r2SCAN gives CoS (P4₂/mnm, #136) a V/N of 18.5 A^3/atom. Experimentally, CoS (P63/mmc) has a volume of 12.66 Å³/atom (diffraction).
r2SCAN+rVV10 gives Cs2Pb2O3 (I213) a V/N of 26.1 A^3/atom.
r2SCAN+rVV10 gives Ge₃Se₄ (P-3, #147) a V/N of 26.6 A^3/atom.
r2SCAN predicts that CrGaMnCoN₄ (P3m1, #156) has a V/N of 9.9 A^3/atom.
r2SCAN+U+rVV10 predicts that SnNi₃O₅ (Pm, #6) has a V/N of 10.1 A^3/atom.
r2SCAN predicts that CrY (Pbcm, #57) has a V/N of 23.6 A^3/atom.
r2SCAN gives Ag2GaBO4 (P21/c) a V/N of 11.3 A^3/atom.
r2SCAN gives CaBaSi (Pnma, #62) a V/N of 33.1 A^3/atom.
r2SCAN predicts that MgAg₄CaO₄ (P2₁, #4) has a V/N of 15.7 A^3/atom.
r2SCAN gives rocksalt TaC a V/N of 11.1 A^3/atom. Measurements on it find a volume of 11.04 Å³/atom (diffraction).
r2SCAN predicts that ordered ZrSb₀.₅P₀.₅ (P6₃/mmc, #194) has a V/N of 21.3 A^3/atom.
r2SCAN predicts that FeY₂Li₂S₅ (Cm, #8) has a V/N of 20.2 A^3/atom.
r2SCAN predicts that NaAgSiF6 (P-31c) has a V/N of 13.2 A^3/atom.
r2SCAN+U predicts that TiMgB₂O₆ (C2/c, #15) has a V/N of 8.9 A^3/atom.
r2SCAN+rVV10 gives YC (Pna2₁, #33) a V/N of 16.9 A^3/atom.
r2SCAN predicts that ordered Zr₀.₅Ti₁.₅MoFe₆ (P-62m, #189) has a V/N of 13.5 A^3/atom.
r2SCAN+D4 gives As₂Se₃ (C2/m, #12) a V/N of 24.4 A^3/atom. When it is measured, the volume is 23.13 Å³/atom (diffraction).
r2SCAN+rVV10 gives GeMoO₅ (C2/m, #12) a V/N of 11.4 A^3/atom.
r2SCAN predicts that Al₃YN₄ (Cmc2₁, #36) has a V/N of 11.5 A^3/atom.
optB86b-vdW predicts that Ba2Sr2BiSbTe (P212121) has a V/N of 38.2 A^3/atom.
r2SCAN gives Li₃O (P6₃/mcm, #193) a V/N of 17.7 A^3/atom.
r2SCAN predicts that ferroelastic Pb₃P₂O₈ has a V/N of 14.3 A^3/atom. Experimentally, Pb3P2O8 (C2/c) has a volume of 13.93 Å³/atom (diffraction).
r2SCAN predicts that La6Fe2Ga (Immm) has a V/N of 29.4 A^3/atom.
r2SCAN predicts that NiO (P6₃/mmc, #194) has a V/N of 9.1 A^3/atom. Experiment gives NiO (Fm-3m) a volume of 9.11 Å³/atom (diffraction).